DFT results

At the WC level, indium(III) antimonide (InSb) [I4̄m2, #119] shows a calculated energy gap of 0.00 eV. In experiments on InSb (sphalerite, F-43m), the band gap is 0.18 eV (at Γ).

According to PBEsol+D3(BJ), rhombohedral lanthanum oxide fluoride has a calculated energy gap of 4.29 eV.

At the DFT-PBEsol level, AsSbSiZn(112̄0) surface [R3m, #160] (d_slab = 8.2 Å) shows a calculated energy gap of 0.28 eV.

At the DFT-PBEsol level, a (001) film of TiO2 (about 9 Å thick, with S for the outermost O) shows a calculated energy gap of 1.97 eV.

At the DFT-r2SCAN level, InO₄ScZn(112̄0) surface [R3m, #160] (d_slab = 6.8 Å) shows a calculated energy gap of 2.35 eV.

At the DFT-PBEsol level, the (001) surface plane of maslovite (BiPtTe) (d_slab = 10.2 Å) shows a calculated energy gap of 0.00 eV. When bulk BiPtTe (pyrite type) is measured, the band gap is 0 eV (a metal, no gap).

According to PW91, Si₄TaW(010) surface [Cmmm, #65] (d_slab = 4.0 Å) has a calculated energy gap of 0.00 eV.

At the HSE06@PBE level, the (0001) surface of corundum-type In2O3 [R-3c] (4.9 Å film) shows a calculated energy gap of 2.66 eV. In the lab, bulk In2O3 (corundum type, R-3c) shows a band gap of 3.0 eV (approximate).

At the DFT-HSE06 level, AlInO₃(101̄0) surface [P6₃/mmc, #194] (d_slab = 11.3 Å) shows a calculated energy gap of 2.82 eV.

At the HSE06@PBE level, ilmenite-type LN(112̄0) surface (d_slab = 10.4 Å) shows a calculated energy gap of 5.68 eV. As measured, bulk LiNbO3 (trigonal, R3c) has a band gap of 4.2 eV (single crystal).

At the PBE0@PBE level, the (010) surface plane of sinoite (disilicon dinitride oxide) (d_slab = 5.5 Å) shows a calculated energy gap of 4.74 eV.

At the HSE06@PBE level, AlBIn₂O₆ [R32, #155] shows a calculated energy gap of 3.73 eV.

According to PBE0, GeHfO₈Ti₂ [Pm, #6] has a calculated energy gap of 5.31 eV.

At the PW91 level, MnPdTe₂(112̄0) surface [P3̄m1, #164] (d_slab = 8.3 Å) shows a calculated energy gap of 0.00 eV.

According to DFT-r2SCAN, a sheet of NiPS3 [C2/m] (2 layers) (remark: not the ground state) has a calculated energy gap of 0.74 eV. Measurements on NiPS3 (C2/m) find an optical gap of 1.42 eV (nanostructure, 17 layers, absorbance onset).

According to DFT-PBE, the (0001) surface of dhcp Al [P63/mmc] (16.2 Å film) has a calculated energy gap of 0.00 eV. Experiment gives bulk Al (Fm-3m) a band gap of 0 eV (a metal, no gap).